{"compound": "Ba3Al2Sn2", "space_group": "No. 71", "system": "+1.6% (001) biaxial strain", "method": "AM05", "density of states within about 0.2 eV of the Fermi energy [states/eV per atom]": 0.376}
{"compound": "CdS", "space_group": "No. 216", "system": "in the CdSe lattice", "method": "PW91", "Poisson's ratio (Voigt–Reuss–Hill average)": 0.234, "isotropic aggregate VP [km s⁻¹]": 3.637, "polycrystalline shear wave velocity [km s⁻¹]": 2.142, "Debye temperature (elastic) [K]": 228.1, "experimental value": "unstrained CdS (P63mc): Poisson's ratio = 0.38, longitudinal speed of sound = 4.47 km/s, transverse speed of sound = 1.76 km/s; unstrained CdS (wurtzite, P63mc): Debye temperature = 219 K (0 K)"}
{"compound": "Ni2SiO4 spinel", "system": "FM spin arrangement", "method": "HSEsol", "maximum atom-resolved spin moment [μB]": 1.708, "experimental value": "Ni2SiO4 (Pnma): ordered moment = 2.03 μB (for Ni, 2 K, neutron powder diffraction)"}
{"compound": "CuBaH3", "space_group": "No. 221", "method": "SevenNet-0 (machine-learned potential)", "shear modulus (VRH average) [GPa]": 14.87, "isotropic Young's modulus in the Voigt–Reuss–Hill (VRH) scheme [GPa]": 41.19, "second-order elastic constant C11 [GPa]": 66.52, "second-order elastic constant C12 [GPa]": 56.23, "second-order elastic constant C44 [GPa]": 29.18, "Poisson's ratio (Voigt–Reuss–Hill average)": 0.385}